DFT results

Compound	Symmetry	System	Method	Calculated band gap [eV]	experimental value
NaCaAsO₄	Pnma, orthorhombic	+4.5% biaxial strain in the (001) plane, other dimensions held	LDA	3.2	-
Cd₃HgZnSe₅	Cm, monoclinic	-	HSE06	1.2	-
Ag6AlSb	Pmm2	-	PBEsol	0.0	-
PbSi₃C₂Ge₂	P3m1, trigonal	at 15 GPa	GFN1-xTB (tight binding)	0.0	-
Pb₃Pt₂S₄Se	Cm, monoclinic	-	PBEsol	0.0	-
Cd₂SeTe	Pmn2₁, orthorhombic	+2.25% shear strain between [001] and [100]	PBEsol	0.3	-
calcium stannate (CaSnO₃)	R3̄, rhombohedral	at 3 GPa	HSE06@PBE	4.9	CaSnO3 (R-3) at ambient pressure: band gap 4.4 eV (powder, optical absorption)
Ta₂WMoS₈	Pmm2, orthorhombic	-3% biaxial strain in the (010) plane	PBE+D3(BJ)	0.0	-
4H-SiC	P63mc	+3% uniaxial strain along [0001]	r²SCAN	2.4	unstrained SiC (4H, P63mc): band gap 3.2 eV (indirect)
TiSi₃C₄	R3m, rhombohedral	-	RPBE	1.2	-
InGaS₃	C2/m, monoclinic	-	HSE06@PBE	1.1	InGaS3 (P61): band gap 2.73 eV (imaging spectroscopic ellipsometry)
BaAgAs	P6₃/mmc, hexagonal	-	HSE06	0.6	-
MgZnO2	R-3m	+1% uniaxial strain along [0001]	HSEsol	3.9	Mg0.5Zn0.5O (alloy): band gap 4.5 eV (film, metastable solid solution)
LaZn₅	P6/mmm, hexagonal	-2.4% biaxial strain in the (0001) plane	PBEsol	0.0	-
Cd₂STe	R3m, rhombohedral	+1% uniaxial strain along [1-100]	PBE	0.0	-
B2NP	P-6m2	-	HSE06	0.8	-